Task: estimate the HISS+SOC result for PtCd [P4/nmm].
Answer: density of electronic states g(E) within roughly 0.2 eV on either side of the Fermi level 0.341 states/eV per atom

Task: estimate the LDA result for InAl2NAs2 [Immm].
Answer: lowest optical-branch frequency at the BZ center (negative for an imaginary mode) 68.79 cm⁻¹

Task: estimate the HSE result for In3BN2P2 [P-4m2].
Answer: E_f 0.07 eV per atom

Task: estimate the r²SCAN result for V2B3 [Cmcm, orthorhombic] ((001) in-plane biaxial strain of +1%).
Answer: atomic volume 8.4 Å3/atom
In experiments on unstrained V2B3 (Cmcm), the volume is 8.41 Å³/atom (diffraction).

Task: estimate the rigid-ion Morse (force field) result for rhombohedral BaTiO3 (+1% [11-20] uniaxial strain) (remark: doubtful).
Answer: atomic volume 12.9 Å3/atom
In experiments on unstrained BaTiO3 (R3m), the volume is 12.83 Å³/atom (diffraction).

Task: estimate the GGA-PBEsol result for Al4PAsSb2 [I-4].
Answer: bulk modulus 65 GPa

Q: What does PET-OMat-S (machine-learned potential) give for YSc2InN4 [Pmmm, orthorhombic] ((010) in-plane biaxial strain of +2.25%)?
A: The atomic volume is 13.1 Å3/atom.

Q: What does r²SCAN0 give for BeZnTe2 [Pmn21] (-1.2% uniaxial strain along [001])?
A: The computed Eg is 3.49 eV.

Q: What does vdW-DF2 give for Mg4AlSn [P4/mmm, tetragonal]?
A: The density of electronic states g(E) within roughly 0.2 eV on either side of the Fermi level is 0.382 states/eV per atom.

Q: What does GGA-PBEsol give for YRhPt [Imma, orthorhombic]?
A: The atomic volume is 17.7 Å3/atom.

Q: What does SG4 give for Ir5Au [P4/mmm, tetragonal]?
A: The lowest optical-branch frequency at the BZ center (negative for an imaginary mode) is 69.29 cm⁻¹.

Task: estimate the MACE-MPA-0 (machine-learned potential) result for MgZn2Cd4O7 [Imm2, orthorhombic].
Answer: G_VRH 26.21 GPa, Hill-averaged Young's modulus 72.48 GPa, max. Γ phonon freq. (computed cell) 504.3 cm⁻¹, mixing enthalpy with respect to Imm2 MgZn6O7 and Imm2 MgCd6O7 7.005 meV/atom, VRH Poisson's ratio 0.383 and polycrystalline longitudinal sound velocity 4.904 km s⁻¹

Q: What does SCAN give for Sn2HfSiO6 [R3, rhombohedral] (remark: doubtful: it includes the strain energy of another functional's geometry)?
A: The E_f is -2.51 eV per atom.

Task: estimate the HSE result for FeP4 [C2221, orthorhombic].
Answer: E_f -0.26 eV per atom

Task: estimate the GGA-PBEsol result for TaV2N [C2/m, monoclinic].
Answer: polycrystalline transverse sound velocity 3.395 km s⁻¹ and θD from elastic constants 491.4 K

Q: What does HSEsol give for β-Ga2O3 [C2/m, monoclinic] ((001) in-plane biaxial strain of -1.5%)?
A: The computed Eg is 4.14 eV.
In the lab, unstrained Ga2O3 (beta, monoclinic, C2/m) shows a band gap of 4.6 eV (powder, 300 K, diffuse reflectance).

Q: What does PET-OMat-S (machine-learned potential) give for LuCuSi [P63mc] (+2% biaxial strain in the (0001) plane)?
A: The lowest optical-branch frequency at the BZ center (negative for an imaginary mode) is 96.92 cm⁻¹.

Task: estimate the r²SCAN result for TiNiCu2 [P4/nmm, tetragonal].
Answer: lattice constant a 3.075 Å, c-axis lattice parameter 10.51 Å, density 7.810 g/cc and mean nearest-neighbour (NN) spacing 2.486 Å

Q: What does r²SCAN+rVV10 give for SrLaNi2Sb2 [P-3m1, trigonal]?
A: The computed Eg is 0.00 eV.

Q: What does GGA-PBEsol give for Ca2AuAs [Fm-3m, cubic] (remark: without LO-TO splitting)?
A: The highest-frequency Γ mode without LO–TO splitting is 195 cm⁻¹.

Q: What does r²SCAN give for AgAuTe2 [P3m1]?
A: The density of electronic states g(E) within roughly 0.2 eV on either side of the Fermi level is 0.705 states/eV per atom, the Fermi velocity averaged over the Fermi surface is 5.461 10⁵ m/s, the free-carrier plasma energy averaged over all directions is 4.456 eV, the ħω_p,ab is 4.641 eV, the intraband plasma energy for polarisation parallel to the c axis is 4.060 eV and the (ρλ)_avg over directions is 14.53 10⁻¹⁶ Ω m².

Task: estimate the PET-OMAD-S (machine-learned potential) result for Be4CdTe5 [I-4m2].
Answer: atomic volume 24.3 Å3/atom

Q: What does N12 give for MgSiO3 [R3c, rhombohedral]?
A: The lowest optical-branch frequency at the BZ center (negative for an imaginary mode) is 276.5 cm⁻¹, the average high-frequency dielectric constant is 3.183, the static refractive index n(0) averaged over directions is 1.784 and the linear birefringence (e-ray index minus o-ray index) is 0.006.
In experiments on MgSiO3 (Pbca), the electronic permittivity is 2.66 (along c, 60 K, polarised infrared reflectance). In experiments on MgSiO3 (enstatite (orthorhombic)), the refractive index is 1.65 (at 589 nm, single value). In experiments on MgSiO3 (enstatite, Pbca), the size of the birefringence is 0.009 (single crystal, at 589 nm, natural gem mineral).

Task: estimate the r²SCAN+SOC result for Nb4B2SnTe [P-6m2, hexagonal] (under uniaxial strain of +2.4% in the [11-20] direction, other dimensions fixed).
Answer: density of electronic states g(E) within roughly 0.2 eV on either side of the Fermi level 0.389 states/eV per atom, total energy per atom referenced to zero strain 6.912 meV/atom and σ_uniaxial (tensile > 0) 5.388 GPa

Q: What does r²SCAN give for PtSi4C4Sn [P3m1, trigonal]?
A: The density of electronic states g(E) within roughly 0.2 eV on either side of the Fermi level is 0.135 states/eV per atom, the G_VRH is 70.83 GPa, the Hill-averaged Young's modulus is 187.9 GPa, the elastic stiffness c11 is 336.7 GPa, the elastic stiffness c12 is 103.3 GPa and the elastic stiffness c13 is 65.31 GPa.

Q: What does r²SCAN give for chalcopyrite CdGeP2 [I-42d]?
A: The computed Eg is 1.24 eV.
In experiments on it, the band gap is 1.8 eV (chalcopyrite, 298 K).

Task: estimate the r²SCAN result for wurtzite BeO (at 4 GPa).
Answer: lowest optical-branch frequency at the BZ center (negative for an imaginary mode) 339.4 cm⁻¹, average κL at 300 K 398.5 W/m-K, lattice thermal conductivity perpendicular to the c axis at 300 K 399.7 W/m-K, c-axis lattice thermal conductivity at 300 K 396.1 W/m-K and average lattice thermal conductivity of the isotopically pure crystal at 300 K 407.9 W/m-K
Experiment gives BeO (P63mc) at ambient pressure a thermal conductivity of 220 W/(m K) and a thermal conductivity of 2.5 W/(cm K) (approximate). Experiment gives BeO (bromellite, P63mc) at ambient pressure a thermal conductivity of 370 W/(m K) (in the basal plane).

Q: What does HSE give for Mo3GaC2 [P63/mmc, hexagonal]?
A: The density of electronic states g(E) within roughly 0.4 eV on either side of the Fermi level is 0.540 states/eV per atom.

Q: What does r²SCAN+D3(BJ) give for Ca2YS3 [P-3m1, trigonal]?
A: The density of electronic states g(E) within roughly 0.2 eV on either side of the Fermi level is 0.215 states/eV per atom.

Q: What does LDA give for AsTe [I4/mmm, tetragonal]?
A: The density of electronic states g(E) within roughly 0.2 eV on either side of the Fermi level is 0.353 states/eV per atom and the Fermi velocity averaged over the Fermi surface is 12.12 10⁵ m/s.

Q: What does LDA give for CdGa2Se4 [P-42m, tetragonal]?
A: The atomic volume is 24.6 Å3/atom.
In the lab, CdGa2Se4 (I-4) shows a volume of 25.28 Å³/atom (diffraction).

Q: What does LDA give for NbRh2 [P63/mmc, hexagonal]?
A: The atomic volume is 14.6 Å3/atom.